crystal, space group, system, theory, remark, computed band gap [eV], measured
AuAl, P213, -, r²SCAN-L, -, 0.00, "AuAl (phase not stated): band gap = 0 eV (metallic, no gap)"
La₄SbTe₃, #65, -, hybrid DFT (HSE06), -, 0.00, -
aluminum arsenate, #20, -3% (001) biaxial strain, hybrid DFT (HSE06), -, 6.24, -
Fr₃RbCu₄, #47, -0.5% (001) biaxial strain, hybrid DFT (HSE06), -, 0.00, -
CCl₃F₃Ge, #12, +1% uniaxial deformation along [100], GW (G₀W₀@r²SCAN), -, 8.76, -
AgBC4PN3, R3m, -2.4% uniaxial strain along [11-20], DFT-PBEsol, -, 3.62, -
CdSe, I-43m, -, GW (G₀W₀@HSE06), -, 2.41, "CdSe (hexagonal, P63mc): band gap = 1.8 eV"
C₄H₄I₂CdN₂, #15, -, DD-r²SCANH+SOC, -, 3.69, -
cubic perovskite lanthanum scandate, -, -, DFT-PBEsol, -, 2.73, LaScO3 (Pnma): band gap = 6.0 eV (onset of optical conductivity)
HfTaC₂, #166, -3% (10-10) biaxial strain, DFT-PBEsol, -, 0.00, -
ZrMo2O8, P-3m1, at 6 GPa, hybrid DFT (HSE06), -, 4.29, -
C₂₈H₂₂O₂S₄, #14, at 2 GPa, rVV10, -, 0.97, -
Pb₃CdSe₄, #38, at 4 GPa, M08-SO, -, 2.54, -
C8H6Se2, P21/c, on the lattice of C8H6S2, HSE06+D3, -, 3.16, -
ZrSi₃C₂Ge₂, #115, -, DFT (r2SCAN), -, 0.00, -
CaTiH₅, #74, -, PBEsol+DMFT, -, 0.00, -
Hg₅Cd₂Te₇, #166, -, WC, -, 0.00, -
B₄SbAs₃, #215, -, SCAN+rVV10, -, 1.18, -
Pb2CaB2Se6, C2/m, -, r²SCAN0, -, 2.38, -
NaSnBi, #186, keeping the NaSnSb lattice, hybrid DFT (HSE06), -, 0.00, -
C₁₀H₈BrN₃O₂, #11, -2% (001) biaxial strain, WC, -, 2.32, -
CaBi2NbO6, R3, -, MS2, -, 0.00, -
WVPd₄, #123, -, PBEsol+SOC, -, 0.00, -
In4Ga2Se5S, P3m1, +2.4% uniaxial strain along [1-100], rev-vdW-DF2, doubtful: the gap is so narrow that the bands may be crossed or inverted, 0.05, -
TaNb₆WC₄, #156, -, optB88-vdW, -, 0.00, -
CaAgTeF, P4/nmm, +1% uniaxial strain along [001], hybrid DFT (HSE06), -, 2.13, -
potassium tantalate, #65, -, GLLB-SC, -, 4.53, "KTaO3 (perovskite, Pm-3m): band gap = 3.5 eV"
lead metavanadate, #162, -, optB86b-vdW, -, 0.19, PbV2O6 (Pnma): band gap = 2.6 eV
Ba₂InSbO₆, #123, -, HSE12s, -, 1.28, -
Li₂MnTeO₆, #146, ++− spin pattern, hybrid DFT (HSE06), -, 2.89, -
Ag₂AlTlS₄, #82, -, DFT (r2SCAN), -, 0.87, -
Cd₂Zn₂Se₃Te, #5, -, r²SCAN+D3(BJ), -, 1.25, -